First-principles data

C$_{18}$H$_{8}$N$_{4}$O$_{2}$ [C2/m, monoclinic] (at 4 gigapascals) was studied in HSE06+D3(BJ) (remark: without LO-TO splitting), where its top zone-centre optical mode equals 3268 1/cm.
Within SCAN, VGe$_{2}$ (vanadium digermanide) [I4/mmm, tetragonal] is found to have a N(E) within ~0.2 eV of E$_{F}$ of 0.419 states/eV per atom and a Fermi velocity averaged over the Fermi surface of 5.072 10⁵ m/s.
Cd2Y4Au4ZnAgIn6 [Imm2] was studied in r²SCAN+rVV10, where its N(E) within ~0.4 eV of E$_{F}$ equals 0.308 states/eV per atom.
Sc2Ti2BiSb [I4mm] was studied in HSE06, where its V/N equals 21.3 Å³/atom.
Zn$_{2}$Ni$_{4}$TiGe [P4/mmm, tetragonal] (P4/mmm ordered phase, 100% dissimilar pairs) was studied in optB88-vdW, where its N(E) within ~0.4 eV of E$_{F}$ equals 0.687 states/eV per atom.
Within HSE06, TaMoCo3Cu [R3m] is found to have a N(E) within ~0.2 eV of E$_{F}$ of 0.513 states/eV per atom, a near-E$_{F}$ spin polarization of -20.44 % and a highest spin magnetic moment among all atomic sites of 2.156 Bohr magnetons.
Ca$_{3}$BaGe$_{4}$O$_{12}$ [Pm, monoclinic] was studied in PET-OMat-S (machine-learned potential) (remark: doubtful), where its V/N equals 11.3 Å³/atom.
CdClI [P21/m] (+3.6% uniaxial strain along [001], other dimensions held) was studied in HSE12, where its theoretical band-gap energy equals 3.64 eV.
Within MACE-MPA-0 (machine-learned potential), Co$_{5}$MgBaP$_{2}$ [P4/mmm, tetragonal] (remark: without LO-TO splitting) is found to have a top zone-centre optical mode of 333 1/cm.
Within PBEsol+DMFT, V$_{2}$SrO$_{5}$ [Pmmn, orthorhombic] is found to have a maximum dynamically screened moment of a d shell in the paramagnetic state of 0.987 Bohr magnetons and a highest instantaneous on-site magnetic moment of the d electrons of 1.577 Bohr magnetons.
Within HSE06+D3, As$_{2}$O$_{3}$ (arsenic trioxide) [R3m, rhombohedral] is found to have a theoretical direct band gap of 4.537 eV. Experimentally, As2O3 (monoclinic, P21/c) has a band gap of 4.0 eV.
Within SG4, Al$_{5}$PtCo$_{4}$ [P4/mmm, tetragonal] ((001) in-plane biaxial strain of +0.8%) is found to have a V/N of 12.0 Å³/atom.
Within LDA, C7H6N4Te [P-1] (remark: doubtful) is found to have a m$_{h}$* (harmonic average over directions) of 2.753 m0.
ZrIrSi [P-62m] was studied in r²SCAN+SOC, where its theoretical band-gap energy equals 0.00 eV. Experiment gives ZrIrSi (Pnma) a band gap of 0 eV (a metal, no gap).
Within r2SCAN, HfMn3Ga8 [P3m1] (remark: doubtful: two programs disagree under PBEsol) is found to have an a of 5.219 Å and a d$_{max}$ from Mn to its first coordination shell of 3.228 Å.
AlNiMoTa [F-43m, cubic] (-0.75% [001] uniaxial strain) was studied in PBEsol, where its N(E) within ~0.2 eV of E$_{F}$ equals 0.501 states/eV per atom, its Fermi velocity averaged over the Fermi surface equals 2.404 10⁵ m/s, its strain energy per atom equals 0.503 meV atom⁻¹ and its uniaxial stress (tension positive) equals -1.424 GPa.